When Cd4SSe2Te (P-4m2) is calculated with PET-OMAD-S (machine-learned potential), the volume is 28.7 Å³/atom.
We ran MACE-MPA-0 (machine-learned potential) on AgLi4NBr2 (R-3m) and found that its volume is 16.8 Å³/atom.
We ran DFT-PBEsol on In4GaAlP2As4 (P1) and found that its volume is 25.2 Å³/atom.
When CdZn3Hg2S5Se (Cm) is calculated with r2SCANh+SOC, the volume is 22.8 Å³/atom.
When In2Bi2Te5 (P-3m1) is calculated with DFT (LDA), the volume is 30.4 Å³/atom.
We ran r2SCAN+D3(BJ)-ATM on Cu10SnGe (C2/m) and found that its volume is 12.5 Å³/atom.
We ran DFT (r2SCAN) on LaGd2Pb9 (P-3m1) and found that its volume is 29.4 Å³/atom.
When HfGa5 (Cmmm) is calculated with hybrid DFT (HSE06), the volume is 17.4 Å³/atom.
When YMgLaAg (F-43m) is calculated with DFT (r2SCAN), the volume is 27.7 Å³/atom.
When ZnNi4AlP (P4/mmm) is calculated with rVV10, the volume is 12.3 Å³/atom.
We ran DFT-PBEsol on In4Sb3Se (I-42m) and found that its volume is 34.4 Å³/atom.
We ran DFT-PBEsol on In7P3As4 (R3m) and found that its volume is 27.0 Å³/atom.
When Zr2PdCu (P4/mmm) is calculated with AM05, the volume is 17.4 Å³/atom.
When CuSc2ZrO (P4/mmm) is calculated with mBEEF, the volume is 16.4 Å³/atom.
When MgSiO3 post-perovskite (Cmcm) (+2% uniaxial strain along [010]) is calculated with PET-OMat-S+D3(BJ) (machine-learned potential), the volume is 8.3 Å³/atom. Experiment gives unstrained MgSiO3 (Pbca) a volume of 10.41 Å³/atom (diffraction).
When ScTi2Fe3 (P4/mmm) is calculated with DFT (r2SCAN), the volume is 13.3 Å³/atom.
When BaSrTe2 (P4/mmm) ([001] axis strained uniaxially by -1%) is calculated with PET-OMat-S (machine-learned potential), the volume is 41.2 Å³/atom.
When MnAg8 (I4/mmm) is calculated with DFT-PBEsol (remark: not the ground state), the volume is 16.5 Å³/atom.
When ScCoH6 (R-3m) is calculated with GAM, the volume is 6.7 Å³/atom.
When RuCu2Ti (F-43m) is calculated with PET-OMat-S (machine-learned potential), the volume is 13.5 Å³/atom.
We ran DFT-PBEsol on Rb3Cr3Te5S (Cm) and found that its volume is 28.1 Å³/atom.
When BaLaHf2O5 (P4/mmm) is calculated with DFT-PBEsol, the volume is 14.8 Å³/atom.
We ran MACE-MPA-0 (machine-learned potential) on Ca2MgSe3 (Cc) and found that its volume is 32.7 Å³/atom.
We ran MACE-MPA-0 (machine-learned potential) on Mg6Au2Pd (P-3m1) and found that its volume is 18.7 Å³/atom.
When Ga7P2As3Sb2 (R3m) is calculated with DFT (r2SCAN), the volume is 23.7 Å³/atom.
We ran DFT-PBEsol on SrCa3Zn2 (P4mm) and found that its volume is 30.5 Å³/atom.
When K5AgO2S (P4/mmm) is calculated with DFT-PBEsol, the volume is 27.1 Å³/atom.
When W3Fe5 (P4/mmm) is calculated with DFT (LDA), the volume is 12.2 Å³/atom.
When MgCd2STe2 (P3m1) is calculated with DFT (LDA), the volume is 29.9 Å³/atom.
We ran PET-OMat-S (machine-learned potential) on Ti2Fe3P2 (R3m) and found that its volume is 12.1 Å³/atom.
When CdZn2In2O6 (R3m) (biaxially strained by +3% in the (11-20) plane) is calculated with r2SCAN+D3(BJ)-ATM, the volume is 13.7 Å³/atom.
We ran rVV10 on ScTi4Cu (P4/mmm) and found that its volume is 17.5 Å³/atom.